Computed values

Task: estimate the OFR2 result for Cr2PdTe6 (space group P-31m) (at 4 GPa).
Answer: volume per atom 23.2 Å³/atom

Q: What does DFT-PBEsol give for Ga$_{3}$AlP$_{4}$ (space group Cm, No. 8)?
A: The volume per atom is 20.2 Å³/atom.

Task: estimate the PET-OMat-S (machine-learned potential) result for YCdAl (space group P63/mmc).
Answer: volume per atom 23.0 Å³/atom

Q: What does DFT-r2SCAN give for Ga$_{6}$AlBN$_{4}$As$_{4}$ (space group P1, No. 1) (biaxially strained by +3% in the (001) plane)?
A: The volume per atom is 16.2 Å³/atom.

Q: What does DFT-PBEsol give for orthorhombic LaInO3 (space group Pnma) (+2.4% biaxial strain in the (001) plane)?
A: The volume per atom is 14.2 Å³/atom.
In experiments on unstrained LaInO3 (Pnma), the volume is 13.97 Å³/atom (295 K, diffraction).

Q: What does EAM (force field) give for PtNi (space group Pmmn, No. 59)?
A: The volume per atom is 12.7 Å³/atom.

Q: What does DFT-r2SCAN give for Sn2Pb2HgSe5 (space group Cm)?
A: The volume per atom is 27.9 Å³/atom.

Task: estimate the MACE-MPA-0 (machine-learned potential) result for GaAl$_{2}$B$_{2}$Sb$_{5}$ (space group R3m, No. 160) (4 GPa).
Answer: volume per atom 23.6 Å³/atom